{"formula": "monoclinic LaNbO4", "experiment": "optical gap 4.35 eV (from a fit that allows for excitons, at an unstated temperature, by diffuse reflectance, on a powder)", "xc": "hybrid DFT (HSE06)", "calculated Eg (direct) [eV]": 5.380}
{"formula": "Al4BiPSb2", "sg": "P-4m2", "xc": "DFT (LDA)", "formation energy [eV per atom]": -0.14}
{"formula": "SnGe2Si2", "sg": "Imm2", "xc": "DFT (LDA)", "remark": "doubtful: it includes the strain energy of another functional's geometry", "formation energy [eV per atom]": 0.08}
{"formula": "CrMgTi2", "sg": "P4/mmm", "xc": "DFT (r2SCAN)", "calculated bandgap energy [eV]": 0.00}
{"formula": "ferroelectric orthorhombic O2Zr", "case": "biaxially strained by -1% in the (010) plane", "xc": "DFT (PBEsol)", "strain-induced change in total energy [meV atom⁻¹]": 2.717, "mean in-plane normal stress in the tension-positive convention [GPa]": -3.916}
{"formula": "Se4Tl3V", "sg": "I-43m", "xc": "rVV10", "calculated bandgap energy [eV]": 1.49}
{"formula": "chalcopyrite GeP2Zn", "sg": "I-42d", "experiment": "static permittivity 11.48 (chalcopyrite)", "xc": "r2SCAN+D3(BJ)", "static dielectric constant ε0": 12.0}
{"formula": "B3GaSb4", "sg": "P3m1", "xc": "DFT (PBEsol)", "mean density of states in a window of roughly ±0.2 eV centred on EF [states/eV per atom]": 0.154}
{"formula": "Ti3TaNb2W3Al3", "sg": "Imm2", "xc": "HISS+SOC", "mean atomic volume [Å^3/atom]": 16.2}
{"formula": "AlPS2Se2", "sg": "P1", "xc": "DFT (r2SCAN)", "lattice constant a [Å]": 5.769, "b [Å]": 5.779, "cell length c [Å]": 5.953, "ρ_calc [g/cm³]": 3.118, "avg. NN distance rNN [Å]": 2.148, "mean separation ⟨d⟩ between selenium and its 2 closest neighbors [Å]": 2.311}
{"formula": "α-SnS", "sg": "Pnma", "case": "-2.25% biaxial strain in the (001) plane, other dimensions held", "xc": "DFT (r2SCAN)", "strain-induced change in total energy [meV atom⁻¹]": 6.354, "mean in-plane normal stress in the tension-positive convention [GPa]": -1.850}
{"formula": "AlAsGa2P2", "sg": "I-4m2", "case": "biaxially strained by -0.75% in the (001) plane", "xc": "hybrid DFT (HSE06)", "calculated bandgap energy [eV]": 2.06}